{"formula": "Mg5HgSTe5", "sg": "Cm", "xc": "PBE0@PBE", "theoretical band gap [eV]": 2.97}
{"formula": "C4Si", "sg": "R3m", "case": "biaxially strained by +2% in the (0001) plane", "xc": "r²SCAN", "theoretical band gap [eV]": 1.40}
{"formula": "Al2LaLuO6", "sg": "I-42m", "case": "at 6 gigapascals", "xc": "HSE06@PBE", "theoretical band gap [eV]": 5.60}
{"formula": "N3NbTiV", "sg": "P3m1", "case": "biaxially strained by -1.6% in the (11-20) plane", "xc": "GGA-PBE", "theoretical band gap [eV]": 0.00}
{"formula": "hexagonal tungsten mononitride", "sg": "P-6m2", "case": "biaxially strained by +1.5% in the (0001) plane", "xc": "GGA-PBE", "theoretical band gap [eV]": 0.00}
{"formula": "γ-P3N5", "sg": "Imm2", "xc": "AM05", "theoretical band gap [eV]": 2.59, "measured": "P3N5 (amorphous): optical gap 5.1 eV (film, approximate value)"}
{"formula": "Pb2S2SeSn", "sg": "I4mm", "case": "uniaxial [100] strain of +1%", "xc": "optB88-vdW", "theoretical band gap [eV]": 0.00}
{"formula": "β-sodium bisulphate", "case": "[100], [010] shear strain component = +1.2%", "xc": "HSE06@PBE", "theoretical band gap [eV]": 7.79}
{"formula": "Li2O (dilithium oxide)", "sg": "Pn-3m", "xc": "GGA-PBE", "theoretical band gap [eV]": 2.91, "measured": "Li2O (Fm-3m): band gap 8.0 eV"}
{"formula": "Cs2I6LiSb", "sg": "P4/mmm", "xc": "GGA-PBEsol", "theoretical band gap [eV]": 0.00}
{"formula": "zinc-blende BP", "sg": "F-43m", "case": "-3% uniaxial strain along [110]", "xc": "HSE06@PBE", "theoretical band gap [eV]": 1.63, "measured": "unstrained BP (F-43m): band gap 2.0 eV (298 K)"}
{"formula": "As2B3GaN2", "sg": "Pmm2", "xc": "HSEsol", "theoretical band gap [eV]": 0.72}
{"formula": "CoPtSi2Ti2", "sg": "P21/m", "case": "uniaxial [100] strain of +1.2%", "xc": "GGA-PBEsol", "theoretical band gap [eV]": 0.00}
{"formula": "ordered Ba0.5Sr0.5TiO3", "sg": "I4mm", "case": "biaxially strained by +1% in the (100) plane", "xc": "optB88-vdW", "theoretical band gap [eV]": 1.81, "measured": "Ba0.5Sr0.5TiO3 (alloy, Pm-3m): band gap 3.46 eV (film, optical absorption edge)"}
{"formula": "ordered In0.75Ga0.25N", "sg": "P3m1", "xc": "PBEsol0", "theoretical band gap [eV]": 1.63}
{"formula": "SnS (stannous sulfide)", "sg": "Pnma", "case": "biaxially strained by -1.5% in the (100) plane", "xc": "GGA-PBEsol", "remark": "doubtful: the gap is so narrow that the bands may be crossed or inverted", "theoretical band gap [eV]": 0.14, "measured": "unstrained SnS (orthorhombic, Pnma): band gap 1.08 eV (single crystal, 300 K, indirect, optical absorption)"}
{"formula": "BaBiBrO2", "sg": "I4mm", "case": "uniaxial [110] strain of +2%", "xc": "WC", "theoretical band gap [eV]": 1.74}
{"formula": "N4RuZr3", "sg": "P-6m2", "xc": "r²SCAN", "theoretical band gap [eV]": 0.00}
{"formula": "HfZrO4", "sg": "P4/mmm", "case": "at 4 GPa", "xc": "HSE06@PBE", "theoretical band gap [eV]": 5.27}
{"formula": "MoSeTe", "case": "sheet, +1.5% biaxial strain in its plane", "xc": "DFT-LDA", "theoretical band gap [eV]": 1.30}
{"formula": "MgO3Zn2", "sg": "Imm2", "case": "at 5 gigapascals", "xc": "r²SCAN", "theoretical band gap [eV]": 2.06, "measured": "MgO3Zn2 (alloy, P63mc): band gap 3.99 eV (film, optical transmission)"}
{"formula": "O4PbSn3", "case": "2D sheet", "xc": "HSE06@PBE", "theoretical band gap [eV]": 3.45}
{"formula": "C2SiTi", "sg": "P63mc", "case": "uniaxial [0001] strain of -3%", "xc": "GW (G₀W₀@PBE)", "theoretical band gap [eV]": 1.73}
{"formula": "SrZrO3 (strontium zirconium oxide)", "sg": "R3m", "xc": "LAK", "theoretical band gap [eV]": 4.09}
{"formula": "InAl5N6", "sg": "P3m1", "xc": "GW (G₀W₀@PBE)", "theoretical band gap [eV]": 2.71}
{"formula": "Al3AsP2", "sg": "P3m1", "xc": "GW (G₀W₀@PBE)", "theoretical band gap [eV]": 1.98}
{"formula": "AlAs2Cl2Nb", "sg": "P2/m", "xc": "rev-vdW-DF2", "theoretical band gap [eV]": 0.00}
{"formula": "Au4Cr", "sg": "I4/m", "case": "ferromagnetic", "xc": "GGA-PBE", "theoretical band gap [eV]": 0.00}
{"formula": "GeO2 (germanium oxide)", "sg": "P63/mmc", "xc": "HSE", "theoretical band gap [eV]": 4.49, "measured": "GeO2 (rutile, P42/mnm): band gap 4.6 eV"}
{"formula": "scheelite lutetium vanadate", "xc": "PBE0", "theoretical band gap [eV]": 4.88, "measured": "LuVO4 (I41/amd): band gap 3.79 eV (normal-incidence reflectance maximum)"}
{"formula": "ordered CdS0.5Se0.5", "case": "2D sheet", "xc": "HSE", "theoretical band gap [eV]": 1.30}
{"formula": "ordered Sn0.5Si0.5S2", "sg": "P-4m2", "xc": "HSEsol", "theoretical band gap [eV]": 2.29}